DFT results

Task: estimate the PBE result for rock-salt tin antimonide (Fm-3m).
Answer: average DOS within approximately ±0.2 eV of the Fermi level 0.468 states/eV per atom, ⟨v<sub>F</sub>⟩ 13.13 10⁵ m/s, shear modulus (VRH average) 23.61 GPa, Young's modulus (Voigt–Reuss–Hill average) 61.43 GPa, elastic stiffness c11 118.8 GPa and elastic stiffness c12 17.74 GPa

Task: estimate the PBEsol result for wurtzite aluminum nitride.
Answer: calculated minimum vertical band gap 3.965 eV
When it is measured, the band gap is 6.2 eV (wurtzite, 300 K, direct).

Task: estimate the MACE-MPA-0 (machine-learned potential) result for B<sub>4</sub>Al<sub>2</sub>Sb<sub>2</sub>PN<sub>3</sub> (Pm).
Answer: atomic volume 15 A^3/atom

Q: What does r2SCAN+rVV10 give for AuInO<sub>2</sub> (R-3m)?
A: The atomic volume is 15 A^3/atom.

Task: estimate the rev-vdW-DF2 result for RuRh (P2/m) (+0.75% biaxial strain in the (010) plane) (remark: doubtful: it includes the strain energy of another functional's geometry).
Answer: strain energy 6.851 meV/atom

Q: What does PBE give for CaCdO2 (P4/mmm) (+1.2% biaxial strain in the (001) plane)?
A: The out-of-plane strain normal to (001) is -0.871 %.

Task: estimate the LDA result for Na<sub>2</sub>Zn<sub>3</sub>Te<sub>4</sub> (P-43m) (-0.5% biaxial strain in the (111) plane).
Answer: lattice parameter along the a axis 6.339 Å, crystallographic density D<sub>x</sub> 4.905 g/cm3, average nearest-neighbor distance ⟨d<sub>NN</sub>⟩ 2.726 Å, minimum first-shell distance around Na 2.717 Å, distance from sodium to the furthest atom in its first coordination sphere 2.776 Å and out-of-plane strain normal to (111) 0.681 %

Task: estimate the SevenNet-0 (machine-learned potential) result for BC8 germanium.
Answer: atomic volume 22 A^3/atom
Measurements on Ge (Fd-3m) find a volume of 22.64 Å³/atom (298 K, diffraction).

Task: estimate the PBEsol result for Cd3STe2 (P3m1).
Answer: bulk elastic modulus 46 GPa

Q: What does rev-vdW-DF2 give for MoPtTe<sub>4</sub> (P2/m)?
A: The lattice parameter along the a axis is 5.796 Å, the cell length b is 3.749 Å, the unit-cell parameter c is 7.131 Å, the crystallographic density D<sub>x</sub> is 8.597 g/cm3, the average nearest-neighbor distance ⟨d<sub>NN</sub>⟩ is 2.716 Å and the β angle of the conventional unit cell is 92.47 deg.

Q: What does LDA give for CsCl-type TiCo (remark: doubtful)?
A: The average DOS within approximately ±0.2 eV of the Fermi level is 1.303 states/eV per atom and the ⟨v<sub>F</sub>⟩ is 3.378 10⁵ m/s.

Q: What does PBE give for MnNiP (P-62m) (-0.8% biaxial strain in the (0001) plane)?
A: The magnetic moment is 0.8 μ_B/atom.